Computed values

compound, space group, case, expt., functional, remark, result
orthorhombic CsNC, Amm2, -, -, PBEsol+D3(BJ), -, CBM effective mass 0.66 m0
ZnSe, Fm-3m, -, -, WC, doubtful: it includes the strain energy of another functional's geometry, total energy per atom referenced to the zinc-blende (B3) structure 255.1 meV/atom
monoclinic SnSi₅C₆, C2, at 20 GPa, -, r²SCAN, -, harmonic average of the effective mass of holes over crystal directions 0.551 m0
monoclinic MnFe₃, C2/m, -, -, GGA-PBE, -, atomic volume 10.3 Å^3/atom
rhombohedral SnTi₅N₈, R3̄m, -, -, MACE-MPA-0 (machine-learned potential), -, Hill-averaged shear modulus GH 77.96 GPa; VRH Young's modulus 208.1 GPa; single-crystal elastic constant C11 330.9 GPa; single-crystal elastic constant C12 158.4 GPa; single-crystal elastic constant C13 138.6 GPa; single-crystal elastic constant C33 353.6 GPa
cubic zirconium(I) chloride, F4̄3m, -, "ZrCl (R-3m): formation enthalpy -63 kcal/mol, or -1.37 eV/atom (single crystal, 298.15 K)", PBE+D3(BJ), doubtful, enthalpy of formation -0.21 eV/atom
trigonal ScYAlN₃, P3m1, -, -, WC, doubtful: the gap is so narrow that the bands may be inverted, CBM effective mass 0.27 m0
Ba2ZrVS6, P-3m1, "+1.5% biaxial strain in the (11-20) plane, other dimensions held", -, GGA-PBE, -, net magnetic moment μ 0.06 μB/atom
monoclinic FeNi₄, C2/m, "+1.6% [100] uniaxial strain, lateral dimensions fixed", -, GGA-PBE, -, N(E) within ~0.2 eV of EF 1.277 states/eV per atom; spin polarisation near the Fermi level -73.72 %; largest local spin magnetic moment μ_spin 2.728 Bohr magnetons; strain energy 2.832 meV/atom; uniaxial stress σ (positive in tension) 5.331 GPa
monoclinic Nb₂W₂Mo, Cm, -3% (001) biaxial strain, -, r²SCAN, -, atomic volume 16.2 Å^3/atom
monoclinic SrHfSb₆, Cm, at 3 GPa, -, RPBE, -, atomic volume 28.3 Å^3/atom
W4S5Se3, Pm, +3% biaxial strain in the (001) plane, -, HSE06@PBE, -, calculated band-gap energy 0.93 eV
orthorhombic Fe₄Co₃Pd, Cmmm, -, -, GGA-PBEsol, -, N(E) within ~0.2 eV of EF 1.021 states/eV per atom; spin polarisation near the Fermi level -71.07 %; largest local spin magnetic moment μ_spin 2.829 Bohr magnetons
orthorhombic EuTiCo₁₁, Imm2, -, -, PBE+U, -, enthalpy of formation -0.02 eV/atom
ScNbO4, P-4m2, on the lattice of AlNbO4, -, GGA-PBEsol, -, average nearest-neighbour interatomic distance 1.978 Å; average distance from the Sc site to its 4 nearest neighbors 2.014 Å
cubic Sr₄Te₃Se, Pm3̄m, -, -, MACE-MPA-0 (machine-learned potential), -, atomic volume 36.4 Å^3/atom
PtCu5, C2/m, -, -, GGA-PBE, -, crystallographic density Dx 11.19 g/cm^3; average nearest-neighbour interatomic distance 2.599 Å; unit-cell edge length a 4.529 Å; unit-cell edge length b 7.875 Å; cell length c 4.510 Å; lattice angle β of the conventional cell 108.9 degrees
KAgMnS2, I-4m2, -, -, GGA-PBEsol, not the ground state, softest optical mode frequency at q = 0 (negative if unstable) 67.12 1/cm
MgGeN2, P3m1, -, -, GGA-PBEsol, doubtful: the gap is so narrow that the bands may be inverted, CBM effective mass 0.11 m0
orthorhombic LiSiH₃O₃, Pna2₁, -, -, r²SCAN+D3(BJ), doubtful: it includes the strain energy of another functional's geometry, enthalpy of formation -1.45 eV/atom
cubic perovskite lead metastannate, -, at 3 GPa, PbSnO3 (Fd-3m) at ambient pressure: volume 15.39 Å³/atom (diffraction), PET-OMat-S (machine-learned potential), -, atomic volume 13.8 Å^3/atom
HfSnGe2O8, Cmm2, "+2.4% biaxial strain in the (010) plane, other dimensions held", -, GGA-PBEsol, -, average nearest-neighbour interatomic distance 1.961 Å; shortest O–neighbor distance in the first coordination shell 1.922 Å; longest O–neighbour distance in the first coordination sphere 2.116 Å
TiNiAl4, Amm2, +1.5% shear strain between [100] and [001], -, GGA-PBE, -, N(E) within ~0.2 eV of EF 0.539 states/eV per atom; strain energy 0.891 meV/atom; τ_shear 1.298 GPa
trigonal Ni₂HgSe₃, P3̄m1, -, -, PET-OMat-S (machine-learned potential), -, B0 43 GPa
InGaSb2N4, R3m, -, -, PET-OMAD-S (machine-learned potential), without LO-TO splitting, ω_max(Γ) 600 1/cm
Hf₂Te₃Se, -, free-standing 2D crystal, -, r²SCAN, -, E_vac − EF 4.80 eV
orthorhombic YIn₂N₃, Immm, -, -, WC, doubtful: the gap is so narrow that the bands may be inverted, CBM effective mass 0.07 m0
tetragonal Ca₂ZrTiO₆, P4mm, -, -, rigid-ion Morse (force field), without LO-TO splitting, ω_max(Γ) 1015 1/cm
rhombohedral HfNb₃N₄, R3̄m, -, -, PET-MAD-S 1.6 (machine-learned potential), -, B0 246 GPa
trigonal CuBiSbCl, P3m1, at 1 GPa, -, LDA, doubtful, harmonic average of the effective mass of holes over crystal directions 0.190 m0
Sn5Ge, F222, -2% biaxial strain in the (001) plane, -, PET-OMAD-S (machine-learned potential), -, strain energy 5.411 meV/atom; direction-averaged in-plane stress σip (positive for tension) -1.715 GPa
rhombohedral Al₂InGaO₆, R3, -, -, GGA-PBE, -, atomic volume 10.0 Å^3/atom